Simulation summary

Rh6PtNi [P-6m2] by MACE-MPA-0 (machine-learned potential) → polycrystalline shear modulus in the Voigt-Reuss-Hill approximation 97.01 GPa, E_Hill 257.4 GPa, stiffness matrix element C11 434.7 GPa, stiffness matrix element C12 198.0 GPa, stiffness matrix element C13 158.0 GPa, stiffness matrix element C33 353.6 GPa
SSeZr [No. 160], same cell size and shape as SnSSe by PET-OMat-S (machine-learned potential) → polycrystalline shear modulus in the Voigt-Reuss-Hill approximation 22.42 GPa, E_Hill 55.15 GPa, stiffness matrix element C11 67.17 GPa, stiffness matrix element C12 18.18 GPa, stiffness matrix element C13 15.86 GPa, stiffness matrix element C33 72.09 GPa
Br3Cl3CsKPt [No. 160] by DFT (PBE) → polycrystalline shear modulus in the Voigt-Reuss-Hill approximation 4.58 GPa, E_Hill 11.63 GPa, stiffness matrix element C11 14.60 GPa, stiffness matrix element C12 5.45 GPa, stiffness matrix element C13 4.47 GPa
KBr [Pm-3m] by PET-MAD-S 1.6 (machine-learned potential) → polycrystalline shear modulus in the Voigt-Reuss-Hill approximation 6.70 GPa, E_Hill 17.64 GPa, stiffness matrix element C11 42.09 GPa, stiffness matrix element C12 2.97 GPa, stiffness matrix element C44 2.62 GPa, Poisson's ratio (Hill) 0.316 [measured: KBr (Fm-3m): shear modulus 8 GPa (polycrystal, 97% dense), Young's modulus 27 GPa; KBr (rocksalt, Fm-3m): Poisson's ratio 0.3]
Mg6S3Se2Te [No. 123] by SevenNet-l3i5 (machine-learned potential) → polycrystalline shear modulus in the Voigt-Reuss-Hill approximation 35.74 GPa, E_Hill 90.51 GPa, stiffness matrix element C11 114.4 GPa, stiffness matrix element C12 40.28 GPa, stiffness matrix element C13 40.19 GPa, stiffness matrix element C33 110.4 GPa
beta-InSe [P63/mmc] by PET-OMat-S+D3(BJ) (machine-learned potential) → polycrystalline shear modulus in the Voigt-Reuss-Hill approximation 14.25 GPa, E_Hill 36.51 GPa, stiffness matrix element C11 61.25 GPa, stiffness matrix element C12 22.18 GPa, stiffness matrix element C13 13.05 GPa, stiffness matrix element C33 39.53 GPa
Si by GFN1-xTB (tight binding) → polycrystalline shear modulus in the Voigt-Reuss-Hill approximation 46.84 GPa, E_Hill 118.5 GPa, stiffness matrix element C11 129.1 GPa, stiffness matrix element C12 61.46 GPa, stiffness matrix element C44 58.24 GPa [measured: shear modulus 68.1 GPa (treated as isotropic solid), Young's modulus 163 GPa, C11 166 GPa (diamond, ultrasonic wave propagation), C12 63.5 GPa (diamond, single crystal, 298 K, p-type, 160 ohm cm, Debye-Sears effect), C44 79 GPa (A4 (diamond), single crystal)]
BGaP2 [No. 115] by MACE-MPA-0 (machine-learned potential) → polycrystalline shear modulus in the Voigt-Reuss-Hill approximation 50.26 GPa, E_Hill 128.4 GPa, stiffness matrix element C11 155.4 GPa, stiffness matrix element C12 39.05 GPa, stiffness matrix element C13 78.76 GPa, stiffness matrix element C33 179.7 GPa
AlAs5Ga6N2 [No. 8] by GFN1-xTB (tight binding) → polycrystalline shear modulus in the Voigt-Reuss-Hill approximation 32.98 GPa, E_Hill 84.22 GPa, Poisson's ratio (Hill) 0.277, speed of sound (longitudinal, polycrystalline) 4.609 km/s, speed of sound (shear waves, polycrystal) 2.561 km/s, Debye temperature ΘD from the average sound velocity 312.8 K
anatase HfO2 [I41/amd] by PW91 → polycrystalline shear modulus in the Voigt-Reuss-Hill approximation 42.25 GPa, E_Hill 117.7 GPa, stiffness matrix element C11 353.5 GPa, stiffness matrix element C12 97.80 GPa, stiffness matrix element C13 136.6 GPa [measured: HfO2 (P21/c): shear modulus 109.2 GPa (powder, sonic resonance at room temperature); HfO2 (monoclinic, P21/c): Young's modulus 240 GPa (298 K)]
Al2NP [P3m1] by DFT (PBE) → polycrystalline shear modulus in the Voigt-Reuss-Hill approximation 58.15 GPa, E_Hill 148.6 GPa, stiffness matrix element C11 182.5 GPa, stiffness matrix element C12 73.22 GPa, stiffness matrix element C13 61.85 GPa, stiffness matrix element C33 247.7 GPa
Mn2Pd [No. 164] by PET-OMat-S (machine-learned potential) (remark: not the ground state) → polycrystalline shear modulus in the Voigt-Reuss-Hill approximation 60.36 GPa, E_Hill 143.8 GPa, stiffness matrix element C11 197.2 GPa, stiffness matrix element C12 62.64 GPa, stiffness matrix element C13 -0.68 GPa, stiffness matrix element C33 188.6 GPa
wurtzite AlAs by DFT (PBE) → polycrystalline shear modulus in the Voigt-Reuss-Hill approximation 38.64 GPa, E_Hill 97.29 GPa, stiffness matrix element C11 124.1 GPa, stiffness matrix element C12 45.04 GPa, stiffness matrix element C13 31.38 GPa [measured: AlAs (F-43m): shear modulus 42.4 GPa, Young's modulus 116 GPa]
HfO4Si [No. 216] by rev-vdW-DF2 → polycrystalline shear modulus in the Voigt-Reuss-Hill approximation 21.02 GPa, E_Hill 59.22 GPa, stiffness matrix element C11 126.5 GPa, stiffness matrix element C12 98.51 GPa, stiffness matrix element C44 27.64 GPa [measured: HfO4Si (I41/amd): Young's modulus 297 GPa (powder, nanoindentation)]
Al by EAM (force field) → polycrystalline shear modulus in the Voigt-Reuss-Hill approximation 25.65 GPa, E_Hill 69.07 GPa, stiffness matrix element C11 104.6 GPa, stiffness matrix element C12 59.97 GPa, stiffness matrix element C44 28.16 GPa, Poisson's ratio (Hill) 0.346 [measured: shear modulus 24.5 GPa (annealed), Young's modulus 70 GPa (fcc), C11 106.8 GPa (fcc, single crystal), C12 62 GPa (fcc, single crystal, 298 K), C44 28.5 GPa (fcc), Poisson's ratio 0.34]
TaMn4Al8 [I4/mmm] by MACE-MPA-0 (machine-learned potential) → polycrystalline shear modulus in the Voigt-Reuss-Hill approximation 74.68 GPa, E_Hill 182.6 GPa, stiffness matrix element C11 255.5 GPa, stiffness matrix element C12 42.44 GPa, stiffness matrix element C13 51.55 GPa, stiffness matrix element C33 191.7 GPa